Simulation summary

Task: estimate the HSE06@PBE result for argutite (germanium dioxide).
Answer: computed band gap 3.54 eV
When it is measured, the band gap is 4.68 eV (rutile, 10 K, optical absorption).

Task: estimate the rSCAN result for an atomically thin sheet of ordered MoTe1.5Se0.5.
Answer: computed band gap 0.00 eV

Q: What does HSE03 give for GeSiO4 [Cmmm]?
A: The computed band gap is 4.28 eV.

Q: What does PBE+D3 give for a sheet of alpha-SnO [P4/nmm] (2 layers)?
A: The computed band gap is 1.02 eV.
In the lab, SnO (P4/nmm) shows an optical gap of 4.2 eV (nanostructure, 1 layer, electron energy-loss onset).

Task: estimate the r²SCAN+D4 result for K2Au3 [Immm].
Answer: computed band gap 0.00 eV

Q: What does PBE+D3(BJ) give for an atomically thin sheet of ordered Mg0.5Zn0.5Cl2 [C2/m] (1 layer)?
A: The computed band gap is 4.80 eV.

Task: estimate the HSE06 hybrid DFT result for ordered Ga0.25Al0.75N [Pm].
Answer: computed band gap 4.70 eV
Experimentally, Ga0.25Al0.75N (alloy, wurtzite, P63mc) has a band gap of 5.25 eV (film, 300 K, deep-UV photoluminescence).

Task: estimate the r²SCAN+rVV10 result for an atomically thin sheet of alpha-lead(II) oxide (3 layers).
Answer: computed band gap 1.96 eV
Experiment gives bulk PbO (tetragonal alpha-PbO, P4/nmm) a band gap of 1.9 eV (optical measurement).

Q: What does rVV10 give for an atomically thin sheet of TaWS4 [Cm] (3 layers)?
A: The computed band gap is 0.00 eV.

Task: estimate the r²SCAN+SOC result for a slab cut parallel to the (0001) plane of ThCd3 (about 10 Å thick, with Zn for the outermost Cd).
Answer: computed band gap 0.00 eV

Task: estimate the DFT (PBE) result for a (1 0 0) slab of CsTlP2S6 [Imm2] (7.1 Å film).
Answer: computed band gap 1.71 eV

Q: What does PBEsol+D3 give for a (11-20) slab of MgCdAsCl [P3m1] (6.6 Å film)?
A: The computed band gap is 0.67 eV.